Simulation summary

As measured, YVO4 (I41/amd) has an optical gap of 3.78 eV (at an unstated temperature, by optical absorption, on a single crystal). DFT-HSE06 predicts that YVO4 (space group I41/amd) (-3% biaxial strain in the (001) plane) has a theoretical lowest direct bandgap of 4.469 eV. DFT (LDA) predicts that SeTe$_{3}$Zn$_{4}$ (space group I-42m) has a theoretical lowest direct bandgap of 1.175 eV. BEEF-vdW predicts that Zr2SSe3 (space group C2/m) has a theoretical lowest direct bandgap of 0.491 eV. B1WC gives O$_{16}$Sc$_{7}$Sr$_{4}$Y (space group Pm) (at 2 GPa) a theoretical lowest direct bandgap of 4.945 eV. vdW-DF3-opt1 gives Ga$_{3}$InP$_{4}$ (space group P3m1) a theoretical lowest direct bandgap of 0.751 eV. DFT-HSE06 gives Cl$_{7}$RbSc$_{2}$ (space group Cmmm) (under biaxial strain of -3% in the (001) plane) a theoretical lowest direct bandgap of 3.859 eV. SCAN0 predicts that Cl$_{2}$CsCu (space group R-3m) has a theoretical lowest direct bandgap of 5.821 eV. HISS gives As$_{3}$In$_{4}$P (space group P3m1) a theoretical lowest direct bandgap of 0.931 eV. revM11 gives BrCa$_{2}$Sb (space group P4/mmm) a theoretical lowest direct bandgap of 4.809 eV. DFT-HSE06 predicts that PbS$_{3}$Ti (space group P4mm) has a theoretical lowest direct bandgap of 1.334 eV. DFT-HSE06 gives Mo$_{2}$Se$_{2}$Te$_{4}$W (space group P3m1) (under biaxial strain of +1% in the (0001) plane) a theoretical lowest direct bandgap of 0.751 eV. B1WC gives Hg3CdS2Se2 (space group Cmm2) (remark: doubtful: the run may have ended in a false, metastable or unconverged electronic or spin state) a theoretical lowest direct bandgap of 0.208 eV. DFT-HSE06 gives BiO$_{4}$Y (space group C2/c) a theoretical lowest direct bandgap of 2.329 eV. PBE0-1/3 gives Al$_{3}$BN$_{2}$P$_{2}$ (space group P-4m2) a theoretical lowest direct bandgap of 2.513 eV. In the lab, Bi2GeO5 (orthorhombic, Cmc21) shows an optical gap of 3.35 eV (powder, nanostructure, from absorption edge near 370 nm, nanosheet microflowers, UV-vis diffuse reflectance). DFT-HSE06 gives Bi$_{2}$GeO$_{5}$ (space group Cmc2$_{1}$) (under biaxial strain of +2% in the (001) plane) a theoretical lowest direct bandgap of 3.856 eV. WC predicts that MgSnCl6 (space group R-3) has a theoretical lowest direct bandgap of 2.276 eV. M05-2X predicts that BBaBiO$_{4}$ (space group C2/m) has a theoretical lowest direct bandgap of 7.701 eV. DFT-HSE06 predicts that CdP$_{4}$Zn (space group Pc) (+3% [010]/[001] shear strain) has a theoretical lowest direct bandgap of 2.470 eV. MVS gives Br$_{3}$IPt$_{2}$ (space group P1) (-3% biaxial strain in (001), no Poisson relaxation) a theoretical lowest direct bandgap of 1.998 eV. r2SCAN+SOC gives AsCdGeP (space group I2$_{1}$2$_{1}$2$_{1}$) a theoretical lowest direct bandgap of 0.646 eV. DFT-HSE06 gives B$_{4}$GaInN$_{6}$ (space group Cm) a theoretical lowest direct bandgap of 1.933 eV. DFT-r2SCAN gives GeO$_{3}$Zn ilmenite a theoretical lowest direct bandgap of 3.280 eV. ωB97X gives AuCs (space group Cmcm) a theoretical lowest direct bandgap of 3.668 eV. BEEF-vdW gives HRhS$_{2}$ (space group Pmn2$_{1}$) (under biaxial strain of -2% in the (010) plane) a theoretical lowest direct bandgap of 0.563 eV. DFT (LDA) gives Al$_{2}$InN$_{6}$Sc$_{3}$ (space group P3m1) a theoretical lowest direct bandgap of 1.286 eV. DFT-HSE06 predicts that In$_{3}$Sc$_{2}$Te$_{6}$Y (space group C2/m) (remark: doubtful: the gap is so narrow that the bands may be crossed or inverted) has a theoretical lowest direct bandgap of 0.591 eV. AM05 predicts that Ca$_{2}$O$_{4}$Ti (space group Pbam) has a theoretical lowest direct bandgap of 2.667 eV. GW (G0W0 from PBE) predicts that GaAl2Sb3 (space group P3m1) (at 2 GPa) has a theoretical lowest direct bandgap of 1.145 eV. DFT-HSE06 gives Ca$_{2}$F$_{6}$Zn (space group P-3m1) a theoretical lowest direct bandgap of 7.722 eV. DFT-r2SCAN gives AlGa$_{2}$N$_{2}$P (space group Imm2) a theoretical lowest direct bandgap of 0.685 eV. PBE0+SOC gives InAl3Sb4 (space group Cm) a theoretical lowest direct bandgap of 2.047 eV. B1WC predicts that Be$_{3}$S$_{5}$SeZn$_{3}$ (space group P3m1) has a theoretical lowest direct bandgap of 3.280 eV.